Calculated properties

Measurements on Fe3Al2Si3O12 (Ia-3d) find a = 11.526 Å (almandine). We ran r2SCANh on Fe3Al2Si3O12 (Ia-3d) and found that its lattice parameter along the a axis is 11.492 angstrom.
We ran revPBE on trirutile CoTa2O6 (remark: in its own antiferromagnetic order) and found that its net magnetization is 0.00 μB per atom.
Experimentally, CrTe2 (P-3m1) has a saturation moment per atom of 0.5667 μB. When 1T-CrTe2 is calculated with r2SCAN0 (remark: in its own antiferromagnetic order), the net magnetization is 0.00 μB per atom.
We ran BLYP on L10 TiAl and found that its local spin moment on Ti is 0.00 Bohr magnetons.
As measured, LiZnP (F-43m) has a volume of 16.08 Å³/atom (diffraction). We ran PBE on LiZnP (F-43m) and found that its mean atomic volume is 15.8 Å^3/atom.
Experimentally, TiO2 (P42/mnm) has a bulk modulus of 215.5 GPa (rutile, adiabatic, ultrasonic). When rutile (TiO2) is calculated with RPBE, the B0 is 189 GPa.
As measured, Ti3Au (Pm-3n) has a volume of 16.54 Å³/atom (diffraction). When beta-Ti3Au is calculated with r2SCAN, the mean atomic volume is 16.5 Å^3/atom.
Experiment gives Sc (P63/mmc) a bulk modulus of 56.7 GPa (298 K). When hcp Sc (P6_3/mmc) is calculated with PBEsol, Reuss's bound at 300 K, on the crystal relaxed again in that, the B0 is 55 GPa.